{"formula": "SrU(BO3)2", "sg": "#148", "xc": "r²SCAN+U", "calculated E_g (direct) [eV]": 2.07, "calculated electronic band gap E_g with SOC included [eV]": 1.73}
{"formula": "NaCe2TaO6", "sg": "#14", "xc": "r²SCAN+U", "minimum Ta–O interatomic distance [Å]": 1.98, "minimum Na–O interatomic distance [Å]": 2.32, "minimum Ce–O interatomic distance [Å]": 2.33}
{"formula": "PdPtZn2", "sg": "#123", "xc": "r2SCAN", "N(E_F) [per eV per atom]": 0.21}
{"formula": "Rb2GeB4O9", "sg": "#4", "measured": "volume 13.58 Å³/atom (293 K, diffraction)", "xc": "r2SCAN", "atomic volume [Å3/atom]": 14}
{"formula": "CaMnIrSi2", "sg": "#119", "xc": "r2SCAN", "minimum Ir–Si interatomic distance [Å]": 2.41, "minimum Mn–Si interatomic distance [Å]": 2.41, "minimum Ca–Si interatomic distance [Å]": 3.08}
{"formula": "Na6InBr8", "sg": "#225", "xc": "HSE06", "magnitude of the largest In magnetic moment within atomic spheres [μB]": 0.34}
{"formula": "Sr2CoScAsO3", "sg": "#129", "xc": "r2SCAN", "N(E_F) [per eV per atom]": 0.13}
{"formula": "Na4CdTeO6", "sg": "#5", "xc": "r2SCAN", "calculated minimum direct band gap with spin-orbit coupling [eV]": 2.63}
{"formula": "La6RuZn5", "sg": "#71", "xc": "r2SCAN", "shear modulus of elasticity [GPa]": 21.4, "elastic modulus [GPa]": 56.9, "Poisson's ratio": 0.33, "mass density [g cm⁻³]": 6.80, "B [GPa]": 54.7, "elastic anisotropy index Aᵁ": 0.40}
{"formula": "SrScGa", "sg": "#129", "xc": "r2SCAN", "atomic volume [Å3/atom]": 29}
{"formula": "Tb2CdGe2", "sg": "#127", "xc": "r2SCAN", "absorption cross section per unit volume of a small sphere in water from 400 to 700 nm [μm²/μm³]": 11, "absorption cross section per unit volume of a small sphere in water from 700 to 1350 nm [μm²/μm³]": 4.9}
{"formula": "ErNiSi3", "sg": "#65", "xc": "r2SCAN", "Er-5d N(E_F) per eV per Er atom": 0.42, "Ni-3d N(E_F) per eV per Ni atom": 0.22, "Si-3p N(E_F) per eV per Si atom": 0.14}
{"formula": "Ca7Sb3O2", "sg": "#139", "xc": "r2SCAN", "absorption cross section per unit volume of a small sphere in water from 400 to 700 nm [μm²/μm³]": 3.5, "absorption cross section per unit volume of a small sphere in water from 700 to 1350 nm [μm²/μm³]": 9.4}
{"formula": "LaRuGa", "sg": "#129", "xc": "r2SCAN", "compression modulus [GPa]": 62}
{"formula": "CuMg31O32", "sg": "#221", "xc": "r2SCAN", "compression modulus [GPa]": 163}
{"formula": "MnPt6Zn", "sg": "#123", "xc": "r2SCAN", "on-site magnetic moment m_Mn [μB]": 4.04}
{"formula": "MgPd4Pt3", "sg": "C2/m", "xc": "r2SCAN", "calculated electronic band gap E_g with SOC included [eV]": 0.00}
{"formula": "In3Ga11", "sg": "Immm", "xc": "r2SCAN", "d_NN(Ga–Ga) [Å]": 2.57, "minimum In–Ga interatomic distance [Å]": 3.09}
{"formula": "KInSiS4", "sg": "#63", "xc": "r²SCAN+rVV10", "calculated E_gap [eV]": 2.0}
{"formula": "Ca4(CN2)N2", "sg": "#62", "xc": "r2SCAN", "ratio of bulk to shear moduli (K/G)": 2.23, "longitudinal elastic wave velocity (v_l) [km s⁻¹]": 6.51, "sound velocity v_T (shear mode) [km s⁻¹]": 3.45, "v_m [km s⁻¹]": 3.86, "θ_D [K]": 460, "κ_ph,min [W/m-K]": 1.2}
{"formula": "Sc2Ir4GaAl", "sg": "#123", "xc": "r2SCAN", "R at λ = 450 nm [%]": 34, "R at λ = 550 nm [%]": 60, "R at λ = 633 nm [%]": 58, "R at λ = 650 nm [%]": 58}
{"formula": "Ba3Bi2O", "sg": "Pbam", "xc": "r²SCAN+rVV10", "effective mass of electrons [m_e]": 0.56}
{"formula": "LaPtH5", "sg": "#15", "xc": "r2SCAN", "L*": 58, "CIELAB a* (+ red, − green)": -1, "color parameter b*": 5, "metric chroma C*_ab": 6}
{"formula": "Mg2CuAg", "sg": "#123", "xc": "r2SCAN", "L*": 91, "CIELAB a* (+ red, − green)": -3, "color parameter b*": -2, "metric chroma C*_ab": 4}